When Mg2CdZnO4 (space group Cm, No. 8) is calculated with PBEsol, the static dielectric constant is 8.3. We ran AM05 on cobalt monosilicide (CoSi) (space group Immm, No. 71) (+2.25% [010]/[001] shear strain) and found that its density of states within about 0.2 eV of the Fermi energy is 0.556 states/eV per atom and its average v_F is 3.023 10⁵ m/s. We ran LDA on AuAg (space group R-3m, No. 166) and found that its density of states within about 0.2 eV of the Fermi energy is 0.267 states/eV per atom, its average v_F is 13.57 10⁵ m/s, its Drude ħω_p (rms average over x, y and z) is 8.807 eV, its Drude plasma frequency for light polarized in the basal plane is 8.985 eV, its unscreened plasma frequency along c is 8.440 eV and its bulk resistivity × MFP, directional mean is 8.756 10⁻¹⁶ Ω m². When Au0.5Ag0.5 (alloy, Fm-3m) is measured, the plasma energy is 9.02 eV (film, Drude term of a Drude plus two-critical-point model). We ran r²SCAN on Ba2Ag2SeTeF2 (space group P4mm, No. 99) and found that its lowest ω_opt(Γ) (< 0 if imaginary) is 40.29 cm^-1. When Sc3RhIn3Si2 (space group P-62m, No. 189) is calculated with r²SCAN, the crystal density is 6.088 g cm⁻³, the mean nearest-neighbor separation is 2.728 Å, the unit-cell parameter a is 6.995 Å, the unit-cell parameter c is 4.109 Å and the mean distance between the rhodium site and the 9 closest atoms is 2.758 Å. We ran PBEsol on stannite-type CuZn2GaS4 and found that its volume is 18.7 Å^3/atom. Measurements on it find a volume of 19.03 Å³/atom (299 K, diffraction). We ran vdW-DF3-opt2 on Y2CuPd (space group Fm-3m, No. 225) and found that its density of states within about 0.2 eV of the Fermi energy is 0.695 states/eV per atom and its average v_F is 5.170 10⁵ m/s. When zincblende gallium(III) antimonide (space group F-43m, No. 216) (+2.25% [110]/[001] shear strain) is calculated with vdW-DF-C09, the E_strain is 1.579 meV atom⁻¹ and the shearing stress is 0.817 GPa. When Zr2ZnGa (space group P4/mmm, No. 123) is calculated with r²SCAN, the density of states within about 0.2 eV of the Fermi energy is 0.741 states/eV per atom, the average v_F is 3.517 10⁵ m/s, the Drude ħω_p (rms average over x, y and z) is 4.105 eV, the Drude plasma frequency for light polarized in the basal plane is 4.700 eV, the unscreened plasma frequency along c is 2.526 eV and the bulk resistivity × MFP, directional mean is 11.96 10⁻¹⁶ Ω m². When InS (space group Pnnm) (-1% biaxial strain in the (100) plane) is calculated with N12, the volume is 24.7 Å^3/atom. In experiments on unstrained InS (Pnnm), the volume is 23.29 Å³/atom (diffraction). When Cu3Ge (space group Pm-3m) is calculated with r2SCAN+D3(BJ)+SOC, the formation energy is 0.02 eV/atom. We ran WC on Ba2Rh2Zn (space group Immm, No. 71) and found that its density of states within about 0.2 eV of the Fermi energy is 0.392 states/eV per atom. When Ta5Fe (space group P4/mmm, No. 123) is calculated with r²SCAN, the lowest ω_opt(Γ) (< 0 if imaginary) is 65.85 cm^-1. We ran PBEsol on NaSnAs (space group P3m1, No. 156) and found that its volume is 27.1 Å^3/atom. We ran PBEsol on Ca3NF3 (space group Pm-3m, No. 221) (remark: without LO-TO splitting) and found that its highest Γ-point phonon frequency is 367 cm^-1. We ran PET-OMat-S (machine-learned potential) on SrPH (space group R3m, No. 160) and found that its lowest ω_opt(Γ) (< 0 if imaginary) is 144.8 cm^-1. We ran PET-OMat-S (machine-learned potential) on SiGeN2O (space group P1, No. 1) (+0.75% (001) biaxial strain) (remark: without LO-TO splitting) and found that its highest Γ-point phonon frequency is 912 cm^-1. We ran HSE06 on SrClBr (space group R-3m, No. 166) (-0.5% (11-20) biaxial strain) and found that its calculated direct gap E_g,dir is 6.162 eV. When BaZrAs2O8 (space group P-3m1, No. 164) is calculated with PBEsol, the C13 is 25.34 GPa, the C33 is 79.51 GPa, the C44 is 36.21 GPa, the ν_H is 0.267, the speed of sound (longitudinal, polycrystalline) is 4.993 km/s and the S-wave velocity of the polycrystalline material is 2.813 km/s. We ran PBEsol on Ti4SeS (space group P-6m2, No. 187) and found that its G_H is 74.54 GPa, its polycrystalline Young's modulus (Hill) is 187.7 GPa, its C11 is 192.8 GPa, its C12 is 81.06 GPa, its C13 is 89.13 GPa and its C33 is 281.3 GPa. When BiTe (space group Fm-3m) (on the lattice of InTe) is calculated with BEEF-vdW, the density of states within about 0.2 eV of the Fermi energy is 0.777 states/eV per atom and the average v_F is 12.00 10⁵ m/s. When Mg4ZnS3Se2 (space group R3m) (+1% biaxial strain in the (0001) plane, other dimensions held) is calculated with HSE06, the calculated direct gap E_g,dir is 3.190 eV. When Y2CBr2 (space group R-3m, No. 166) (+3.6% [11-20]/[0001] shear strain) is calculated with LDA, the lowest ω_opt(Γ) (< 0 if imaginary) is 80.27 cm^-1. When CdPbTe2 (space group R3m, No. 160) is calculated with evGW0@r2SCAN, the calculated direct gap E_g,dir is 1.612 eV.